Simulation summary

Q: What does DFT (PBEsol) give for YB<sub>2</sub>C<sub>2</sub> (P4/mbm, no. 127)?
A: The volume is 9.9 Å³/atom.

Task: estimate the DFT-LDA result for the (010) surface of TaGeSi (Fdd2, no. 43) (6.5 Å film).
Answer: mean distance to the nearest neighbour 2.603 Å, distance between the film's outermost nuclei 4.677 Å and shortest distance between two atoms 2.516 Å

Q: What does DFT (PBE) give for the (010) surface of AlGaInAs<sub>3</sub> (Imm2, no. 44) (6.2 Å film)?
A: The electron affinity is 4.64 eV.

Task: estimate the RPBE result for an iron substitutional on cobalt (next to 6 Si and 2 Zr) in Ni<sub>2</sub>Co<sub>2</sub>Zr<sub>3</sub>Si<sub>5</sub> (Pmm2, no. 25) (1 in 4) (remark: doubtful: the average over energy may be far from the value at the Fermi level itself, and can even change the other way).
Answer: density of states within about 0.4 eV of the Fermi level 0.396 states/eV per atom

Task: estimate the PW91 result for the (11-20) surface of Pb<sub>2</sub>SSe (R-3m, no. 166) (4.2 Å film) (remark: doubtful: it includes the strain energy of another functional's geometry).
Answer: surface energy 0.17 J/m2

Task: estimate the DFT (PBEsol) result for the neutral oxygen vacancy (next to 2 Hf, 1 Nb and 1 Zr) in Nb<sub>2</sub>ZrHfO<sub>8</sub> (Pm, no. 6) (24-atom cell).
Answer: mean outward shift of the defect site's first shell of neighbours -0.028 Å and largest shift of a host atom 0.099 Å

Task: estimate the r2SCAN+D3(BJ)-ATM result for a nanosheet of rhombohedral tungsten(IV) sulfide (1 layer).
Answer: ionization energy 5.93 eV
As measured, WS2 (R3m) has an ionisation energy of 5.74 eV (film, 1 layer).

Task: estimate the DFT (PBEsol) result for the (001) surface of AuGa (Pnma) (12.6 Å film).
Answer: surface energy 1.07 J/m2

Task: estimate the DFT (PBE) result for a (110)-oriented film of cobalt monoaluminide (CoAl) (about 8 Å thick, with Ge for the outermost Al).
Answer: density of states within about 0.2 eV of the Fermi level 0.621 states/eV per atom

Task: estimate the MEAM (force field) result for the (110) surface of Ni<sub>2</sub>FeMn (Pmmm, no. 47) (4.2 Å film).
Answer: surface energy 1.86 J/m2

Q: What does DFT (PBE) give for a selenium substitutional on bromine in a sheet of LiO<sub>4</sub>Br (1 in 4)?
A: The electron affinity is 8.15 eV.

Task: estimate the PBE+rVV10L result for TiTaPN (I-4m2, no. 119).
Answer: computed band gap 0.00 eV

Q: What does DFT (PBEsol) give for Na<sub>2</sub>K<sub>2</sub>AsCl (Pmn2<sub>1</sub>, no. 31)?
A: The volume is 29.5 Å³/atom.

Task: estimate the PBE0 result for a neutral O interstitial in MgZn3O4 (P3m1) (32-atom cell).
Answer: computed widest gap near the Fermi level 3.658 eV and computed gap between filled and empty levels 3.658 eV
When Mg0.25Zn0.75O (alloy, wurtzite, P63mc) is measured, the band gap is 3.8 eV (film, 300 K, optical absorption).

Task: estimate the r2SCAN+D3(BJ) result for MoW<sub>3</sub>Se<sub>5</sub>STe<sub>2</sub> (Pm, no. 6).
Answer: computed band gap 0.82 eV

Q: What does revPBE+D3(BJ) give for the neutral selenium vacancy (3-fold site) in a sheet of diantimony triselenide (Sb<sub>2</sub>Se<sub>3</sub>) (35-atom cell)?
A: The ionization energy is 4.86 eV.

Q: What does DFT (PBEsol) give for Zn<sub>4</sub>AgNi<sub>3</sub> (Cmmm, no. 65)?
A: The density of states within about 0.2 eV of the Fermi level is 0.388 states/eV per atom.

Task: estimate the DFT (PBE) result for the neutral scandium vacancy in AlScYN<sub>3</sub> (P3m1, no. 156) (24-atom cell) (remark: doubtful: the moment doesn't fit the electron count, so bands are partly filled on this k-mesh).
Answer: net spin moment of the cell 0.866 μB and largest spin moment on one atom 0.124 μB

Q: What does DFT (PBEsol) give for a (001)-oriented film of germanium(IV) oxide (GeO<sub>2</sub>) (about 7 Å thick)?
A: The electron affinity is 6.65 eV.

Task: estimate the PET-OMAD-S (machine-learned potential) result for a neutral zinc-on-aluminum antisite in AlZn (R-3m, no. 166) (50-atom cell, Zn-rich).
Answer: defect formation energy 0.06 eV

Task: estimate the MACE-MPA-0 (machine-learned potential) result for Zn<sub>4</sub>Cd<sub>2</sub>S<sub>3</sub>Te<sub>2</sub>Se (Cm, no. 8).
Answer: energy of formation -0.58 eV/atom

Q: What does HSE06@PBE give for GeSi<sub>5</sub> (Cm, no. 8)?
A: The computed widest gap near the Fermi level is 0.909 eV and the computed gap between filled and empty levels is 0.909 eV.

Task: estimate the DFT (PBE) result for the (110) surface of InSc<sub>2</sub>N<sub>3</sub> (I4/mmm, no. 139) (9.2 Å film).
Answer: mean distance to the nearest neighbour 2.215 Å, distance between the film's outermost nuclei 6.989 Å and shortest distance between two atoms 2.165 Å

Task: estimate the HSE06@PBE result for Cd<sub>2</sub>SeTe (P3m1, no. 156).
Answer: computed band gap 0.94 eV

Q: What does DFT (PBEsol) give for the (111) surface of alpha-elemental iron (5.6 Å film)?
A: The density of states within about 0.2 eV of the Fermi level is 1.532 states/eV per atom, the spin polarisation near the Fermi level is 3.21 % and the largest spin moment on one atom is 2.708 μB.

Task: estimate the DFT (PBE) result for the neutral aluminum vacancy in AlMo<sub>2</sub>C MAX phase (32-atom cell).
Answer: mean outward shift of the defect site's first shell of neighbours -0.001 Å and largest shift of a host atom 0.045 Å

Task: estimate the DFT (PBEsol) result for PbSiGe<sub>2</sub> (R3m, no. 160).
Answer: density of states within about 0.4 eV of the Fermi level 0.171 states/eV per atom

Task: estimate the DFT (PBE) result for the neutral silicon vacancy in PdHfSi (Pnma, no. 62) (24-atom cell).
Answer: mean outward shift of the defect site's first shell of neighbours -0.050 Å and largest shift of a host atom 0.125 Å

Q: What does r2SCAN meta-GGA give for the (11-20) surface of wurtzite GaAs (P63mc) (6.1 Å film)?
A: The surface energy is 0.67 J/m2.
In experiments on GaAs (F-43m), the surface energy is 0.76 J/m² (single crystal, (110) face, double cantilever beam).

Q: What does r2SCANh give for Cd2ZnS3 (P3m1)?
A: The computed widest gap near the Fermi level is 2.314 eV and the computed gap between filled and empty levels is 2.314 eV.

Q: What does DFT (PBE) give for the (001) surface of Ba5P4 (Pnma) (8.4 Å film) (remark: doubtful: it includes the strain energy of another functional's geometry)?
A: The surface energy is 0.36 J/m2.

Task: estimate the r2SCAN meta-GGA result for Cd<sub>3</sub>Se<sub>2</sub>S (Imm2, no. 44).
Answer: computed band gap 1.07 eV